DFT results

Q: What does hybrid DFT (HSE06) give for Cs2RbTlCl4 (I4/mmm, #139) (uniaxial [001] strain of -2%)?
A: The lowest Γ-point phonon frequency excluding acoustic modes (imaginary reported as negative) is -52.10 cm^-1.

Q: What does hybrid DFT (HSE06) give for Ag3TeSe3Br (R3m, #160)?
A: The calculated VBM–CBM gap is 1.8 eV.

Task: estimate the SOGGA result for HgCd3ZnTe5 (R3m, #160) (remark: doubtful: the gap is so narrow that the bands may be inverted).
Answer: reciprocal of the direction-averaged inverse hole effective mass 0.080 mₑ

Measurements on Au3Cu (Pm-3m) find a volume of 15.76 Å³/atom (diffraction).
Q: What does vdW-DF3-opt2 give for Au3Cu (I4/mmm)?
A: The volume per atom is 16 Å³/atom.

Task: estimate the DFT (r2SCAN) result for Cd2Zn5Te7 (R3m).
Answer: CBM effective mass 0.11 mₑ

Q: What does hybrid DFT (HSE06) give for MgBeZn2Se4 (R3m, #160) (using the MgBeZn2S4 cell parameters)?
A: The calculated lowest direct band-gap energy E_dir is 3.553 eV.

Q: What does rigid-ion Morse (force field) give for MgZrO3 (magnesium zirconium trioxide) (R3c, #161) (remark: without LO-TO splitting)?
A: The highest Γ-point phonon frequency is 869 cm^-1.

Task: estimate the LAK result for LiScSe2 (R-3m).
Answer: calculated VBM–CBM gap 1.8 eV

Task: estimate the DFT (r2SCAN) result for V2Sn (I4/mmm) (at 6 GPa).
Answer: volume per atom 15 Å³/atom

Task: estimate the hybrid DFT (HSE06) result for KLiSe (P-6m2, #187).
Answer: calculated lowest direct band-gap energy E_dir 3.183 eV

Q: What does G0W0+BSE give for CaSbO2Cl (P2_1/m, #11) (ε_biax = +2% in the (001) plane, all other strains zero)?
A: The EB of the lowest-lying direct exciton is 0.862 eV, the E_opt (first bright exciton) is 5.214 eV and the n at 589 nm including e–h interaction is 2.004.

Q: What does DFT (r2SCAN) give for CaHfGeO5 (C2/c, #15)?
A: The unit-cell edge length a is 6.829 angstrom, the lattice constant b is 9.104 angstrom, the lattice constant c is 7.440 angstrom, the density is 5.808 g/cm3, the nearest-neighbor distance averaged over all atoms is 1.879 angstrom and the lattice angle β of the conventional cell is 113.4 °.

Q: What does DFT (r2SCAN) give for CuPt3 (P4/mmm, #123)?
A: The volume per atom is 14 Å³/atom.

Q: What does DFT-PBEsol give for ordered AlAs0.5Sb0.5 (R3m, #160) (uniaxial [0001] strain of +2%)?
A: The strain energy is 3.380 meV atom⁻¹ and the σ (uniaxial, tension positive) is 2.107 GPa.

Q: What does PBEsol+D3(BJ) give for GaPSe4 (P-42c, #112) (at 1 gigapascals) (remark: doubtful: it relaxed to a cell whose proportions differ from the given one's by over 8%)?
A: The volume per atom is 24 Å³/atom.

Q: What does B1WC give for Hg3MgS2Se2 (Cmm2)?
A: The calculated lowest direct band-gap energy E_dir is 0.975 eV.

Q: What does DFT (r2SCAN) give for YTiNO2 (I2_12_12_1, #24)?
A: The ⟨ε∞⟩ is 7.164 and the static refractive index n(0) averaged over directions is 2.677.

Q: What does DFT (LDA) give for CsCl-type cobalt monosilicide (under uniaxial strain of +1% in the [001] direction, other dimensions fixed)?
A: The total magnetic moment per atom is 0.2 μ_B/atom.

Task: estimate the DFT (r2SCAN) result for Mn2Pb3Se2Te3 (R3m) (remark: not the ground state).
Answer: reciprocal of the direction-averaged inverse hole effective mass 0.140 mₑ and maximum site-projected spin moment 4.654 μB

Q: What does DFT-PBEsol give for LuSbSe (I4/mmm) (remark: doubtful: differences from other cells or methods may come from unequal k-meshes, smearings or other settings)?
A: The lowest Γ-point phonon frequency excluding acoustic modes (imaginary reported as negative) is 45.15 cm^-1.

Experiment gives Cd0.25Zn0.75Se (alloy, F-43m) a band gap of 2.46 eV (film, 15 K, photoluminescence).
Q: What does DFT (LDA) give for ordered Cd0.25Zn0.75Se (P-43m, #215)?
A: The calculated VBM–CBM gap is 0.8 eV.

Q: What does hybrid DFT (HSE06) give for LaAgAl6 (P4/mmm, #123) (remark: doubtful: it includes the strain energy of another functional's geometry)?
A: The ΔHf is -0.3 eV atom⁻¹.

Experiment gives Co2TiAl (Fm-3m) a formation enthalpy of -220 kJ/mol (powder, 298 K, high-temperature direct synthesis calorimetry).
Q: What does optB88-vdW give for Co2TiAl (P4/mmm, #123)?
A: The ΔHf is -0.6 eV atom⁻¹.

Q: What does DFT-PBEsol give for YSc2InN4 (R3m, #160) (remark: without LO-TO splitting)?
A: The highest Γ-point phonon frequency is 607 cm^-1.

Task: estimate the HISS result for Z phase (NbCrN) (uniaxial [001] strain of +2%) (remark: without LO-TO splitting).
Answer: highest Γ-point phonon frequency 617 cm^-1

Q: What does DFT-PBEsol give for Pd2Ag3 (C2/m, #12)?
A: The ΔHf is -0.1 eV atom⁻¹.

Task: estimate the DFT (r2SCAN) result for wurtzite InN (P63mc) (+5.4% shear strain between [1-100] and [11-20]).
Answer: nearest-neighbor distance averaged over all atoms 2.160 angstrom, shortest N–neighbor distance in the first coordination shell 2.160 angstrom and longest N–neighbour distance in the first coordination sphere 2.173 angstrom

Q: What does r²SCAN+rVV10 give for CdTiSeO6 (P312) (on the lattice of CdTiTeO6)?
A: The calculated VBM–CBM gap is 1.6 eV.

Experiment gives LuPO4 (I41/amd) at ambient pressure a volume of 11.44 Å³/atom (298 K, diffraction).
Task: estimate the DFT-PBEsol result for xenotime-type lutetium orthophosphate (at 8 gigapascals).
Answer: volume per atom 11 Å³/atom

Q: What does DFT-PBEsol give for MgSc2Pd3 (P4/mmm) (+1.2% uniaxial strain along [110])?
A: The lowest Γ-point phonon frequency excluding acoustic modes (imaginary reported as negative) is 81.90 cm^-1.

Q: What does DFT (r2SCAN) give for SrYPt2 (Amm2, #38) (using the CaYPt2 cell parameters)?
A: The bulk resistivity at room temperature is 15 micro-ohm cm.

Q: What does hybrid DFT (HSE06) give for Zn2SnSiN4 (I-4, #82) ((001) in-plane biaxial strain of -1%)?
A: The calculated VBM–CBM gap is 2.8 eV.